NaCdAs (space group P-6m2, No. 187); GGA-PBEsol; mean atomic volume: 26.0 Å³ per atom [measured: NaCdAs (Pnma): volume = 22.71 Å³/atom (diffraction)]
Ni4SeO3 (space group I-42m, No. 121); r²SCAN+rVV10; ΔEf: -0.67 eV atom⁻¹
B3N2As (space group I-4m2, No. 119); HSE06; calculated bandgap energy: 1.74 eV
MgMoN2 (space group P63/mmc), +6.75% shear strain between [0001] and [11-20]; PBE0-1/3; calculated direct band gap: 3.436 eV
Li2SnO3 (space group Cmmm, No. 65), ε = +2.4% along [100], all other strain components zero; HSE06+BSE; lowest direct exciton binding energy: 0.504 eV; energy of the first bright exciton: 3.724 eV; refractive index n at 589 nm with electron-hole interaction: 1.919
Ti4AuAsN2 (space group P-6m2, No. 187); GGA-PBEsol; K0: 193 GPa
Na2AlGaSe4 (space group I-42m); r²SCAN+D3(BJ)-ATM (remark: without LO-TO splitting); ω_max(Γ): 379 1/cm
CoNiZn2 (space group P4/mmm, No. 123); PET-OMat-S (machine-learned potential) (remark: without LO-TO splitting); ω_max(Γ): 274 1/cm
TaW2Mo (space group Pm, No. 6); HSE12s; calculated bandgap energy: 0.00 eV
NaAgF2 (space group P21/m); GGA-PBEsol; mean atomic volume: 13.3 Å³ per atom
CaTlN (space group P4/nmm, No. 129); GGA-PBEsol; mean atomic volume: 18.8 Å³ per atom
Ta3TiRh2 (space group P4mm); r²SCAN (remark: without LO-TO splitting); ω_max(Γ): 266 1/cm
W2MoSi (space group P42/mmc, No. 131), in the unit cell of V2MoSi; r²SCAN; density of states within about 0.2 eV of the Fermi energy: 0.385 states/eV per atom
Ga3Al2N4As (space group Cm, No. 8); SevenNet-l3i5 (machine-learned potential); ΔEf: -0.59 eV atom⁻¹
YAlAs2 (space group P3m1, No. 156); vdW-DF2; mean atomic volume: 30.6 Å³ per atom
PS2 (space group C2/m, No. 12); AFQMC; cohesion energy: 3.127 eV atom⁻¹
Zr3Cu4Si2 (space group P-62m, No. 189); r²SCAN+D3(BJ); calculated bandgap energy: 0.00 eV
HSF (space group P212121, No. 19); SCAN+rVV10 (remark: doubtful: it relaxed to a cell whose proportions differ from the given one's by over 8%); mean atomic volume: 11.8 Å³ per atom
Ti2Co (space group I4/mcm); LDA; density of states within about 0.2 eV of the Fermi energy: 1.307 states/eV per atom
Cd2Zn3S2Se3 (space group R3m), +2% biaxial strain in the (11-20) plane, other dimensions held; HSE06; average nearest-neighbor distance: 2.487 Å; d_min(Cd–first shell): 2.552 Å; largest Cd–ligand distance in the first coordination shell: 2.687 Å
D022 VNi3 (space group I4/mmm, No. 139); vdW-DF2; density of states within about 0.2 eV of the Fermi energy: 0.781 states/eV per atom; average Fermi velocity: 2.483 10⁵ m/s
Zr3SeS2 (space group R32, No. 155); OFR2; enthalpy of mixing ΔH_mix from the P-6m2 end members ZrS and ZrSe: 19.29 meV/atom
Au2SbAsS4 (space group P1); GGA-PBEsol; mean atomic volume: 24.3 Å³ per atom
Mg3RhGa2 (space group Immm), -1% uniaxial strain along [100]; r²SCAN+SOC; mean atomic volume: 17.8 Å³ per atom
CsCu2VS4 (space group Ama2, No. 40); GGA-PBEsol; one-third of the trace of the high-frequency dielectric tensor: 5.926; direction-averaged n(0): 2.434
Sc2Zr3Zn2 (space group R3m, No. 160); PET-MAD-S 1.6 (machine-learned potential); mean atomic volume: 20.8 Å³ per atom
SrAuIn2Ge (space group I4mm, No. 107); LDA; ΔEf: -0.53 eV atom⁻¹
Li2TiF6 (space group P-31m, No. 162); GGA-PBEsol (remark: without LO-TO splitting); ω_max(Γ): 591 1/cm
Sc2RuIn (space group P4/mmm, No. 123), external pressure of 1.5 GPa; AM05; mean atomic volume: 18.6 Å³ per atom [measured: Sc2RuIn (P4/mmm) at ambient pressure: volume = 19.23 Å³/atom (293 K, diffraction)]
wurtzite AlP, external pressure of 0.5 GPa; PBEsol+D3(BJ); mean atomic volume: 19.9 Å³ per atom
SnGe4S2Te3 (space group Cm, No. 8); SevenNet-0 (machine-learned potential) (remark: doubtful: it relaxed to a cell whose proportions differ from the given one's by over 8%; without LO-TO splitting); ω_max(Γ): 246 1/cm
SrZn2SiAs (space group I4mm, No. 107); PET-OMAD-S (machine-learned potential); ΔEf: -0.40 eV atom⁻¹